Computed values

formula & symmetry & system & theory & remark & result & measured \\
\hline
TiNiSi & P-62m & (10-10) surface, 5.2 Å film & HISS & - & theoretical electronic band gap 0.0 eV & - \\
MgNi5 & - & (010)-oriented slab, roughly 11 angstroms thick & DFT (LDA) & - & workfunction 5.2 eV & - \\
Cd4SiGeSe8 & Amm2 & - & GLLB-SC & - & electron effective mass 0.20 m₀ & - \\
HfZrS3Te & Pm & - & rev-vdW-DF2 & - & DOS within ~0.4 eV of EF 0.219 states/eV per atom & - \\
La9Co2NiBi3 & P-3m1 & - & DFT (r2SCAN) & - & DOS within ~0.4 eV of EF 0.926 states/eV per atom; formation energy referenced to the Pm-3m phases of La3CoBi and La3NiBi 0.336 meV atom⁻¹ & - \\
(110)-oriented VPt4 surface & I4/m & 8.7 Å slab & hybrid DFT (HSE06) & - & DOS within ~0.2 eV of EF 0.763 states/eV per atom & - \\
VNiGa & I4mm & - & DFT (PBEsol) & - & bulk elastic modulus 188 GPa & - \\
Ta2N & P-31m & (11-20) surface, 7.9 Å film & hybrid DFT (HSE06) & - & workfunction 3.9 eV & - \\
(010)-oriented Mn2Al3Si2 surface & Cm & 6.0 Å slab & DFT (r2SCAN) & doubtful & DOS within ~0.2 eV of EF 0.356 states/eV per atom; DOS spin polarization near EF -25.56 %; largest local spin magnetic moment μ_spin 3.640 μ_B & - \\
(010)-oriented Ca2MnBiO6 surface & C2/m & 11.1 Å slab & DFT (LDA) & not the ground state & magnetic moment 0.3 μ_B/atom & - \\
(110)-oriented Sc3RuPt2 surface & P4/mmm & 9.3 Å slab & HSEsol & doubtful: it includes the strain energy of another functional's geometry & γ_surf 1.8 J/m² & - \\
Rh2SnPb3 & Fmm2 & - & OFR2 & doubtful: it includes the strain energy of another functional's geometry & formation energy referenced to the I4/mcm phases of RhSn2 and RhPb2 13.32 meV atom⁻¹ & - \\
SrTa2O6 & C2/m & (010) surface, 3.9 Å film & DFT (r2SCAN) & - & γ_surf 0.9 J/m² & - \\
Au6Ag & P4/mmm & Ni dopant on an Ag site, 1 in every 4 substituted & vdW-DF3-opt2 & - & DOS within ~0.4 eV of EF 0.314 states/eV per atom & - \\
LiWF6 & Fm-3m & O dopant on a F site, 1 in every 24 substituted & DFT (PBEsol) & - & substitution energy -0.4 eV & - \\
CdSnS2 & P4/mmm & neutral Cd self-interstitial, 32-atom host supercell, chemical potentials taken from the elemental phases & hybrid DFT (HSE06) & doubtful: it includes the strain energy of another functional's geometry & formation energy E_f 2.4 eV & - \\
Ga4Al4TeSe7 & P3m1 & - & B3LYP & - & theoretical largest spacing between adjacent energy levels near the Fermi level 1.923 eV; theoretical HOMO-LUMO gap 1.923 eV & - \\
Mg2Hf2Pt4Sb3As & C2 & - & DFT (PBEsol) & - & formation energy referenced to the I-42d phases of MgHfPt2Sb2 and MgHfPt2As2 11.20 meV atom⁻¹ & - \\
(11-20)-oriented InAlBP3 surface & P3m1 & 9.3 Å slab & DFT (r2SCAN) & - & theoretical electronic band gap 0.8 eV & - \\
La3W2N6 & I4/mmm & neutral B interstitial, 33-atom host supercell, chemical potentials taken from the elemental phases & r2SCAN+SOC & doubtful: it includes the strain energy of another functional's geometry & formation energy E_f 1.2 eV & - \\
Ga6NP3As2 & Pm & neutral antisite Ga on the P sublattice (site 3 of 3), 24-atom host supercell, chemical potentials taken from the elemental phases & r2SCAN+D3(BJ) & doubtful & formation energy E_f 2.2 eV & - \\
MgCuAs & - & (11-20)-oriented slab, around 8 Å in thickness, indices relative to the ordered structure's axes & HSEsol+SOC & - & theoretical electronic band gap 0.6 eV & - \\
Ca5AuSi2 & Fmmm & Hf dopant on a Ca site (site 2 of 3), 1 in every 20 substituted & DFT (r2SCAN) & - & DOS within ~0.4 eV of EF 0.529 states/eV per atom & - \\
Sc5Ge3 & Fmmm & neutral Ge-site vacancy (9-fold site), 32-atom host supercell & DFT (r2SCAN) & - & mean radial shift ⟨Δr⟩ of the defect's first neighbours (negative if inward) -0.005 Å; maximum host-atom displacement 0.061 Å & - \\
alpha-PbO2-type GeO2 & Pbcn & - & HLE17 & - & theoretical largest spacing between adjacent energy levels near the Fermi level 2.245 eV; theoretical HOMO-LUMO gap 2.245 eV & GeO2 (rutile, P42/mnm): band gap 4.68 eV (10 K, optical absorption) \\
La6ZnBi2 & P-62m & - & hybrid DFT (HSE06) & - & DOS within ~0.4 eV of EF 1.082 states/eV per atom & - \\
InRhO3 & Pnma & (100) surface, 10.8 Å film & hybrid DFT (HSE06) & - & theoretical minimum direct band gap 1.913 eV & - \\
(110)-oriented La4CuZn surface & P4/mmm & 7.9 Å slab & HSE12 & - & DOS within ~0.2 eV of EF 0.626 states/eV per atom & - \\
TiPd2Sn & - & (100)-oriented slab, ~8 Å thick ({110} of the parent tetragonal lattice), outermost Pd replaced by Rh & HISS & - & theoretical electronic band gap 0.0 eV & - \\
La5AgZn4 & - & (110)-oriented slab, roughly 8 angstroms thick & DFT (PBEsol) & - & a-axis lattice constant 5.255 Å; unit cell dimension b 18.38 Å; average distance from each atom to its closest neighbor 3.121 Å; vertical height h between the lowest and highest atoms 5.228 Å & - \\
BaNiO3 & P63mc & Rb substituting for Ba, 1 in 6 & DFT (r2SCAN) & doubtful & theoretical largest spacing between adjacent energy levels near the Fermi level 1.681 eV; theoretical HOMO-LUMO gap 0.000 eV & - \\
(001)-oriented TaPt surface & Pmma & 19.9 Å slab & DFT (r2SCAN) & - & workfunction 4.1 eV & - \\